First-principles data

formula; space group; case; method; theoretical E_g (direct) [eV]; expt.
Sn3TeSe8; R-3m; sheet, 1 layer; HSE06+D3(BJ); 1.553; -
CaMoO4; I41/amd; (110) surface, 10.4 Å film; HSE; 5.292; bulk CaMoO4 (I41/a): band gap = 3.87 eV (powder, optical band gap)